TiMoSi4 (space group F222) was studied in DFT (PBE), where its heat of formation equals -0.50 eV per atom.
Within Stillinger-Weber (force field), ordered HgSe$_{0.5}$Te$_{0.5}$ (space group P-4m2, #115) (-4.5% strain along [001], no Poisson relaxation) (remark: without LO-TO splitting) is found to have a highest-frequency Γ mode without LO–TO splitting of 213 cm⁻¹.
Li4TiO4 (space group Cmcm) (+0.5% uniaxial strain along [001]) was studied in DFT (PBE), where its a-axis lattice constant equals 7.955 Å, its cell parameter along the b axis equals 7.436 Å, its unit cell dimension c equals 6.203 Å, its density ρ equals 2.528 g cm⁻³, its ⟨d$_{NN}$⟩ equals 1.895 Å and its d$_{min}$(Ti–first shell) equals 1.837 Å.
In$_2$GaAl$_2$N$_5$ (space group R3m, #160) was studied in DFT (PBEsol) (remark: doubtful), where its heat of formation equals -0.59 eV per atom.
In$_2$GaAlS$_6$ (space group R3, #146) (at 1 gigapascals) was studied in PET-OMAD-S+D3(BJ) (machine-learned potential), where its mean atomic volume equals 18.8 Å³/atom.
InCuO (space group Cmme, #67) was studied in DFT (PBEsol), where its maximum first-shell bond length around indium equals 2.338 Å.
ordered Zr$_{0.25}$Hf$_{0.75}$O$_2$ (space group P2/m, #10) was studied in DFT (PBEsol), where its hole conductivity effective mass (directional harmonic mean) equals 1.944 m0.
Within PET-OMat-S (machine-learned potential), Hf$_2$RuNi (space group Immm, #71) is found to have a heat of formation of -0.57 eV per atom.
Co$_2$Te$_3$O$_9$ (space group P6$_3$/m, #176) was studied in DFT (r2SCAN), where its net magnetization equals 0.00 μ_B/atom.
TlGaTe2 (space group I4/mcm) (-4.5% uniaxial strain along [001]) was studied in DFT (PBEsol), where its mean atomic volume equals 29.0 Å³/atom. In the lab, unstrained TlGaTe2 (I4/mcm) shows a volume of 30.48 Å³/atom (diffraction).
VO$_4$ (space group C2/c, #15) was studied in r²SCAN+D3(BJ), where its heat of formation equals -1.20 eV per atom.
Within WC, Pd$_2$Si (dipalladium silicide) (space group Pnma, #62) is found to have a calculated VBM–CBM gap of 0.00 eV. As measured, Pd2Si (P-62m) has a band gap of 0 eV (a metal, no gap).
Within DFT (PBEsol), Ag4PdNiSn2 (space group P-4m2) (remark: doubtful) is found to have a DOS at the Fermi level of 0.433 states/eV per atom.
wurtzite zinc monoselenide (space group P6$_3$mc, #186) was studied in DFT-LDA, where its C$_{33}$ equals 138.6 GPa, its C$_{44}$ equals 21.47 GPa, its Poisson's ratio (Hill) equals 0.357, its isotropic aggregate V$_P$ equals 4.509 km s⁻¹, its transverse acoustic velocity v$_T$ in polycrystalline form equals 2.126 km s⁻¹ and its Debye temperature from elastic constants equals 255.5 K. Experiment gives ZnSe (F-43m) a Poisson's ratio of 0.28 (polycrystal, CVD), a longitudinal speed of sound of 4.58 km/s, a transverse speed of sound of 2.46 km/s and a Debye temperature of 289 K (calorimetric, low-temperature heat capacity).
In4SeS3 (space group Pm) (+3.6% shear strain between [001] and [010]) was studied in WC (remark: doubtful: the k-points may have missed a band edge, or a crossing of bands), where its calculated VBM–CBM gap equals 0.76 eV.
ordered AlAs$_{0.4}$Sb$_{0.6}$ (space group R3m, #160) was studied in DFT (PBE), where its conduction-band effective mass equals 0.09 m0.
Within DFT (PBEsol), BaZnC$_2$O$_6$ (space group R-3m, #166) is found to have a total (electronic + ionic) dielectric constant of 11.8.
GaN (gallium mononitride) (+3.6% (0001) biaxial strain) was studied in GFN1-xTB (tight binding) (remark: without LO-TO splitting), where its highest-frequency Γ mode without LO–TO splitting equals 450 cm⁻¹. When unstrained GaN (P63mc) is measured, the highest zone-centre phonon is 692 cm⁻¹ (300 K, inelastic x-ray scattering).
CsHClF (space group Ima2, #46) (-0.5% (010) biaxial strain) was studied in DFT (PBEsol), where its softest optical mode frequency at q = 0 (negative if unstable) equals 36.55 cm⁻¹, its average high-frequency dielectric constant equals 2.381 and its orientationally averaged refractive index in the long-wavelength limit equals 1.543.
In$_2$Al$_2$PAs$_3$ (space group Pm, #6) was studied in DFT (r2SCAN), where its conduction-band effective mass equals 0.21 m0.
Within WC, MgFBr (space group P63/mmc) (-1.2% uniaxial strain along [1-100]) is found to have a calculated VBM–CBM gap of 3.91 eV.
Within WC, NaNbO$_3$ (sodium metaniobate) (space group P4mm, #99) (remark: doubtful: it includes the strain energy of another functional's geometry) is found to have a ΔE (vs. Pm-3m phase) of -5.67 meV per atom.
Within DFT (PBE), In2GaAlO6 (space group Cm) (+2.4% uniaxial strain along [100], other dimensions held) is found to have a ⟨d$_{NN}$⟩ of 1.970 Å, a d$_{min}$(In–first shell) of 2.040 Å and a maximum first-shell bond length around indium of 2.310 Å.
Within DFT-LDA, γ-CuI (space group F-43m) (-2.25% biaxial strain in the (111) plane, other dimensions held) is found to have a hole conductivity effective mass (directional harmonic mean) of 0.361 m0. When unstrained CuI (γ, F-43m) is measured, the hole mass is 1.4 m_e.